First-principles data

With GGA-PBEsol, we obtain for AgAl3As2Te2 (space group P-4m2) an effective mass of electrons of 0.38 mₑ.

Experimentally, KYS2 (R-3m) has a volume of 25.54 Å³/atom (293 K, diffraction). Calculations on KYS2 (space group P63/mmc) with PET-OMat-S (machine-learned potential) yield a mean atomic volume of 26.2 Å^3/atom.

Calculations on intermetallic ScPdCoIn (space group F4̄3m) with WC yield a N(E) within ~0.2 eV of E_F of 0.524 states/eV per atom, an average v_F of 4.285 10⁵ m/s, a spin polarization P close to the Fermi level of 2.54 % and a highest spin moment of any atom of 0.960 Bohr magnetons.

With GGA-PBEsol, we obtain for the hafnium vanadium oxide HfVO₄ (space group I4₁md) (remark: without LO-TO splitting) a highest-frequency Γ mode without LO–TO splitting of 795 1/cm.

Calculations on YBO₂S (space group Cmc2₁) with AM05 yield a calculated band-gap energy of 2.99 eV.

With r²SCAN, we obtain for intermetallic Ni₂Ga₂Sn (space group P3̄m1) (remark: without LO-TO splitting) a highest-frequency Γ mode without LO–TO splitting of 265 1/cm.

With r²SCAN-L, we obtain for Sr₂SSe (space group R3̄m) a calculated band-gap energy of 2.56 eV.

Calculations on intermetallic SrYZn₄ (space group Immm) with rev-vdW-DF2 yield a N(E) within ~0.2 eV of E_F of 0.747 states/eV per atom.

Calculations on intermetallic Rh₂ZnAl (space group Fm3̄m) (+2% axial strain along [001] at fixed cross-section) with LDA yield a softest optical mode frequency at q = 0 (negative if unstable) of 186.4 1/cm.

Calculations on the ruthenium nickel aluminum germanide Ru₂Ni₄Al₃Ge₃ (space group I4/mmm) with LDA (remark: doubtful: it includes the strain energy of another functional's geometry) yield a heat of formation of -0.45 eV/atom.

With HSE, we obtain for CdSnSiO₅ (space group C2/c) (at a pressure of 4 GPa) a calculated E_g (direct) of 4.427 eV.

Calculations on CaGaAlS4 (space group P4/nbm) with PET-OMAD-S (machine-learned potential) yield a mean atomic volume of 21.2 Å^3/atom.